DFT results

| crystal | space group | case | functional | result | experiment |
|---|---|---|---|---|---|
| Ge$_{5}$Si | #44 | -3% [100] uniaxial strain, lateral dimensions fixed | PET-MAD-S 1.6 (machine-learned potential) | lowest optical phonon at the zone centre (negative if imaginary) 79.77 cm⁻¹ | - |
| Ru | Fm-3m | - | LAK | volume 14.1 Å³/atom | Ru (P63/mmc): volume 13.55 Å³/atom (diffraction) |
| Na4H3F | Pm-3m | +1% uniaxial strain along [110] | PBEsol | mean electron effective mass 0.46 m_e | - |
| InGaNSb | #156 | at the lattice parameters of InAlNSb | PBEsol | calculated band gap 0.00 eV | - |